Calculated properties

When LiFeNbO4 [Imma] (-1.2% uniaxial strain along [100]) is calculated with DFT-LDA, the length of lattice vector a is 5.737 angstrom, the b-axis length is 6.087 angstrom, the unit-cell edge length c is 8.532 angstrom, the crystallographic density D$_{x}$ is 4.898 g/cc, the mean NN distance is 1.972 angstrom and the shortest Li–neighbor distance in the first coordination shell is 1.959 angstrom.

When pyrite-type platinum diphosphide [No. 205] is calculated with DFT (PBEsol), the length of lattice vector a is 5.694 angstrom, the crystallographic density D$_{x}$ is 9.248 g/cc, the mean NN distance is 2.254 angstrom, the shortest P–neighbor distance in the first coordination shell is 2.186 angstrom and the maximum first-shell P–neighbour separation r$_{max}$ is 2.389 angstrom. Experimentally, it has a = 5.696 Å (pyrite type) and a density of 9.01 g/cm³ (298 K).

When trigonal AgBi$_{2}$Sb$_{2}$ [No. 164] (at 2 GPa) is calculated with DFT (PBE), the length of lattice vector a is 3.330 angstrom, the unit-cell edge length c is 27.69 angstrom, the crystallographic density D$_{x}$ is 9.610 g/cc, the mean NN distance is 3.189 angstrom and the ⟨d⟩ from the Bi site to its 12 NNs is 3.381 angstrom.

When cubic Sb (antimony) [No. 221] is calculated with DFT (PBEsol), the length of lattice vector a is 3.054 angstrom, the crystallographic density D$_{x}$ is 7.100 g/cc and the mean NN distance is 3.054 angstrom. Measurements on Sb (Pm-3m) find a = 3.16 Å (diffraction). Measurements on Sb (hexagonal, R-3m) find a density of 6.684 g/cm³ (298 K).

When B2 CoTi [No. 221] (-0.75% uniaxial strain along [111]) is calculated with DFT (PBE) (remark: doubtful), the length of lattice vector a is 2.968 angstrom, the crystallographic density D$_{x}$ is 6.782 g/cc, the mean NN distance is 2.553 angstrom, the shortest Ti–neighbor distance in the first coordination shell is 2.553 angstrom, the maximum first-shell Ti–neighbour separation r$_{max}$ is 2.576 angstrom and the average transverse strain is 0.249 %. When unstrained CoTi (Pm-3m) is measured, a = 2.986 Å (powder, X-ray diffraction).

We ran DFT (PBEsol) on tetragonal BaO$_{6}$SnZr$_{2}$ [No. 123] (at 8 GPa) and found that its length of lattice vector a is 4.102 angstrom, its unit-cell edge length c is 8.198 angstrom, its crystallographic density D$_{x}$ is 6.434 g/cc, its mean NN distance is 2.214 angstrom, its shortest Ba–neighbor distance in the first coordination shell is 2.901 angstrom and its maximum first-shell Ba–neighbour separation r$_{max}$ is 2.914 angstrom.

We ran DFT (PBE) on tetragonal CuGeO$_{2}$ [No. 129] (at 2.5 GPa) and found that its length of lattice vector a is 3.761 angstrom, its unit-cell edge length c is 7.989 angstrom, its crystallographic density D$_{x}$ is 4.943 g/cc, its mean NN distance is 2.033 angstrom, its shortest Cu–neighbor distance in the first coordination shell is 1.957 angstrom and its maximum first-shell Cu–neighbour separation r$_{max}$ is 1.957 angstrom.

We ran DFT (PBEsol) on orthorhombic AuPdSn$_{8}$ [No. 21] (remark: doubtful: the k-mesh, or the interpolation on it, may be too coarse) and found that its length of lattice vector a is 6.463 angstrom, its b-axis length is 11.51 angstrom and its unit-cell edge length c is 6.499 angstrom.

When a sheet of V$_{2}$O$_{5}$ (vanadium pentoxide) (+1.5% uniaxial strain along a shortest lattice vector) is calculated with DFT (PBE), the length of lattice vector a is 3.638 angstrom, the b-axis length is 11.16 angstrom, the mean NN distance is 1.701 angstrom, the thickness t measured between outermost atomic centres is 4.490 angstrom, the shortest V–neighbor distance in the first coordination shell is 1.574 angstrom and the maximum first-shell V–neighbour separation r$_{max}$ is 1.574 angstrom.

We ran r2SCAN meta-GGA on Hf2MoN3 [P-3m1] (+2.4% biaxial strain in the (0001) plane) and found that its length of lattice vector a is 3.275 angstrom, its unit-cell edge length c is 7.315 angstrom, its crystallographic density D$_{x}$ is 12.10 g/cc, its mean NN distance is 2.212 angstrom, its shortest N–neighbor distance in the first coordination shell is 2.172 angstrom and its maximum first-shell N–neighbour separation r$_{max}$ is 2.326 angstrom.

When monoclinic Ge$_{4}$Ni$_{2}$PtRu [No. 6] (-0.75% biaxial strain in the (010) plane) is calculated with DFT-LDA, the length of lattice vector a is 5.550 angstrom, the b-axis length is 3.296 angstrom, the unit-cell edge length c is 6.073 angstrom, the crystallographic density D$_{x}$ is 10.52 g/cc, the mean NN distance is 2.367 angstrom and the shortest Pt–neighbor distance in the first coordination shell is 2.433 angstrom.

We ran DFT (PBE) on orthorhombic ordered Sn$_{0.5}$Ge$_{0.5}$O$_{2}$ [No. 65] (-0.75% uniaxial strain along [010]) and found that its length of lattice vector a is 6.519 angstrom, its b-axis length is 6.595 angstrom, its unit-cell edge length c is 3.094 angstrom, its crystallographic density D$_{x}$ is 6.374 g/cc, its mean NN distance is 1.949 angstrom and its shortest O–neighbor distance in the first coordination shell is 1.906 angstrom.

When BaGe [P63/mmc] (started as NiAs type) is calculated with DFT-LDA (remark: doubtful), the length of lattice vector a is 4.036 angstrom.

When rhombohedral ordered Cd$_{0.5}$Hg$_{0.5}$S$_{0.5}$Te$_{0.5}$ [No. 160] is calculated with DFT (PBE), the length of lattice vector a is 4.463 angstrom, the unit-cell edge length c is 21.85 angstrom, the crystallographic density D$_{x}$ is 6.247 g/cc, the mean NN distance is 2.648 angstrom, the shortest S–neighbor distance in the first coordination shell is 2.547 angstrom and the maximum first-shell S–neighbour separation r$_{max}$ is 2.687 angstrom.

We ran PBE+U on monoclinic BaCuF$_{7}$V [No. 5] and found that its length of lattice vector a is 10.92 angstrom, its b-axis length is 10.18 angstrom, its unit-cell edge length c is 5.717 angstrom and its β (conventional cell) is 119.0 °.

We ran DFT (PBE) on orthorhombic AsGaIn$_{2}$P$_{2}$ [No. 44] (+1.5% biaxial strain in the (001) plane) and found that its length of lattice vector a is 4.210 angstrom, its b-axis length is 4.227 angstrom, its unit-cell edge length c is 17.45 angstrom, its crystallographic density D$_{x}$ is 4.665 g/cc, its mean NN distance is 2.531 angstrom and its shortest In–neighbor distance in the first coordination shell is 2.580 angstrom.

When tetragonal ordered Cs$_{0.5}$Li$_{0.5}$AuCl$_{3}$ [No. 119] (at 1.5 GPa) is calculated with DFT (PBEsol), the length of lattice vector a is 7.076 angstrom, the unit-cell edge length c is 10.35 angstrom, the crystallographic density D$_{x}$ is 4.783 g/cc and the mean NN distance is 2.577 angstrom.

We ran DFT-LDA on tetragonal Hf$_{2}$O$_{8}$SiTi [No. 119] (-1% biaxial strain in the (001) plane) and found that its length of lattice vector a is 6.551 angstrom, its unit-cell edge length c is 6.152 angstrom, its crystallographic density D$_{x}$ is 7.055 g/cc, its mean NN distance is 1.765 angstrom, its shortest Ti–neighbor distance in the first coordination shell is 1.771 angstrom and its maximum first-shell Ti–neighbour separation r$_{max}$ is 1.771 angstrom.

We ran DFT (PBEsol) on trigonal ordered ZnS$_{0.5}$Te$_{0.5}$ [No. 156] (-0.75% uniaxial strain along [1-100]) and found that its length of lattice vector a is 4.021 angstrom, its unit-cell edge length c is 19.89 angstrom, its crystallographic density D$_{x}$ is 5.169 g/cc, its mean NN distance is 2.408 angstrom, its shortest S–neighbor distance in the first coordination shell is 2.302 angstrom and its maximum first-shell S–neighbour separation r$_{max}$ is 2.420 angstrom.

When orthorhombic Rb$_{2}$CuCl$_{4}$ (rubidium tetrachlorocuprate) [No. 64] (-1% biaxial strain in the (001) plane) is calculated with DFT (PBEsol), the length of lattice vector a is 15.41 angstrom, the b-axis length is 6.926 angstrom, the unit-cell edge length c is 7.049 angstrom, the crystallographic density D$_{x}$ is 3.323 g/cc, the mean NN distance is 2.568 angstrom and the shortest Rb–neighbor distance in the first coordination shell is 3.223 angstrom. Measurements on Rb2CuCl4 (Cmce) find a = 15.534, b = 7.197, c = 7.187 Å (diffraction, on the paper's own axes).

We ran DFT (PBE) on trigonal ordered CdS$_{0.5}$Se$_{0.5}$ [No. 156] (-1.2% biaxial strain in the (0001) plane) and found that its length of lattice vector a is 4.239 angstrom, its unit-cell edge length c is 7.078 angstrom, its crystallographic density D$_{x}$ is 5.063 g/cc, its mean NN distance is 2.590 angstrom, its shortest Cd–neighbor distance in the first coordination shell is 2.566 angstrom and its maximum first-shell Cd–neighbour separation r$_{max}$ is 2.683 angstrom.

We ran DFT (PBE) on orthorhombic AuCuSn$_{2}$ [No. 44] (-1.5% biaxial strain in the (100) plane) and found that its length of lattice vector a is 4.419 angstrom, its b-axis length is 10.53 angstrom, its unit-cell edge length c is 7.327 angstrom, its crystallographic density D$_{x}$ is 9.698 g/cc, its mean NN distance is 2.665 angstrom and its shortest Au–neighbor distance in the first coordination shell is 2.632 angstrom.

When tetragonal Al$_{4}$Ni$_{4}$YZn$_{4}$ [No. 139] is calculated with DFT (PBE), the length of lattice vector a is 8.625 angstrom and the unit-cell edge length c is 4.974 angstrom.

When monoclinic GaIn$_{3}$N$_{6}$Sc$_{2}$ [No. 8] (-1.2% biaxial strain in the (001) plane) is calculated with DFT (PBEsol), the length of lattice vector a is 9.994 angstrom, the b-axis length is 4.511 angstrom, the unit-cell edge length c is 6.409 angstrom, the crystallographic density D$_{x}$ is 7.077 g/cc, the mean NN distance is 2.178 angstrom and the shortest N–neighbor distance in the first coordination shell is 2.111 angstrom.

When PbHg4S5 [Imm2] (-2% biaxial strain in the (100) plane) is calculated with DFT (PBE), the length of lattice vector a is 4.387 angstrom, the b-axis length is 21.60 angstrom, the unit-cell edge length c is 5.931 angstrom, the crystallographic density D$_{x}$ is 6.912 g/cc, the mean NN distance is 2.607 angstrom and the shortest S–neighbor distance in the first coordination shell is 2.582 angstrom.

We ran rev-vdW-DF2 on BrF3 [Cmc21] (remark: doubtful) and found that its length of lattice vector a is 5.489 angstrom and its b-axis length is 7.789 angstrom. When BrF3 (Cmc21) is measured, a = 5.315, b = 7.305, c = 6.624 Å (diffraction, on the paper's own axes).

When Mn2Fe2PtNi3 [Amm2] (+1% uniaxial strain along [100]) is calculated with DFT (PBEsol), the length of lattice vector a is 2.656 angstrom, the b-axis length is 13.88 angstrom, the unit-cell edge length c is 5.170 angstrom, the crystallographic density D$_{x}$ is 10.33 g/cc, the mean NN distance is 2.496 angstrom and the shortest Mn–neighbor distance in the first coordination shell is 2.487 angstrom.

When hexagonal AlInO$_{3}$ [No. 194] (at 6 GPa) is calculated with DFT (PBE), the length of lattice vector a is 3.252 angstrom, the unit-cell edge length c is 11.91 angstrom, the crystallographic density D$_{x}$ is 5.778 g/cc, the mean NN distance is 1.938 angstrom, the shortest In–neighbor distance in the first coordination shell is 2.176 angstrom and the maximum first-shell In–neighbour separation r$_{max}$ is 2.176 angstrom.

We ran DFT (PBE) on B20 GeRu [No. 198] and found that its length of lattice vector a is 4.892 angstrom, its crystallographic density D$_{x}$ is 9.855 g/cc and its mean NN distance is 2.467 angstrom. As measured, GeRu (P213) has a = 4.846 Å (FeSi type, x-ray diffraction).

When hexagonal CNNbTa [No. 187] (-1% biaxial strain in the (0001) plane) is calculated with DFT (PBEsol), the length of lattice vector a is 2.948 angstrom, the unit-cell edge length c is 11.45 angstrom, the crystallographic density D$_{x}$ is 11.56 g/cc, the mean NN distance is 2.204 angstrom, the shortest Nb–neighbor distance in the first coordination shell is 2.204 angstrom and the maximum first-shell Nb–neighbour separation r$_{max}$ is 2.248 angstrom.

When cubic InLi$_{2}$Pb [No. 225] is calculated with DFT (PBEsol), the length of lattice vector a is 6.848 angstrom, the crystallographic density D$_{x}$ is 6.949 g/cc and the mean NN distance is 2.965 angstrom.

We ran rev-vdW-DF2 on tetragonal O$_{3}$Sn$_{2}$Zn [No. 99] and found that its length of lattice vector a is 3.873 angstrom, its unit-cell edge length c is 14.03 angstrom, its crystallographic density D$_{x}$ is 5.537 g/cc and its mean NN distance is 2.129 angstrom.